According to PBE, inverse spinel magnesium orthostannate in Imma, orthorhombic has an electron effective mass m* of 0.30 m₀.

At the MACE-MPA-0 (machine-learned potential) level, alpha-cadmium sulfate in Pmn2_1, orthorhombic (-3% uniaxial strain along [001]) shows an average volume per atom of 12.6 Å^3/atom. In the lab, unstrained CdSO4 (Pmn21) shows a volume of 12.12 Å³/atom (diffraction).

According to PET-OMat-S (machine-learned potential), Mn2Cu2GeSb in Pmm2, orthorhombic (-1% biaxial strain in the (100) plane) has a strain energy of 1.188 meV atom⁻¹ and an average of the two in-plane principal stresses (tension taken as positive) of -1.280 GPa.

According to PBE, CaHfPd4P4 in C2/m, monoclinic has an average volume per atom of 16.9 Å^3/atom.

According to MACE-MPA-0 (machine-learned potential), ordered Ba0.75Sr0.25Te in Pm-3m, cubic (+2% uniaxial strain along [110], other dimensions held) has a strain energy of 2.843 meV atom⁻¹ and a uniaxial stress (tension positive) of 1.045 GPa.

According to PET-MAD-S 1.6+D3(BJ) (machine-learned potential), GaAlO3 in R-3, rhombohedral (-0.8% biaxial strain in the (0001) plane) has an average volume per atom of 8.9 Å^3/atom.

At the PBE+D3(BJ) level, NaAlSi in P4/nmm shows a DOS near EF (about ±0.2 eV) of 0.139 states/eV per atom.

At the PBE level, SnPtTe4 in P2/m, monoclinic (-2.4% uniaxial strain along [010]) shows a DOS near EF (about ±0.2 eV) of 0.338 states/eV per atom, a strain energy of 3.762 meV atom⁻¹ and a uniaxial stress (tension positive) of -1.671 GPa.